## manganese monoselenide [P63/mmc]
DFT (PBEsol) results
remark: not the ground state; doubtful
atomic volume: 17.2 Å^3/atom
observed: MnSe (P63mc): volume = 24.70 Å³/atom (diffraction)

## Mn3CuAs2 [P4mm], +2.4% uniaxial strain along [110]
PET-OMat-S (machine-learned potential) results
atomic volume: 14.1 Å^3/atom

## CoNiCu2 [Pmm2]
DFT (PBE) results
atomic volume: 11.5 Å^3/atom

## LiCs2AsBr6 [P4/mmm]
PET-MAD-S 1.6 (machine-learned potential) results
atomic volume: 32.4 Å^3/atom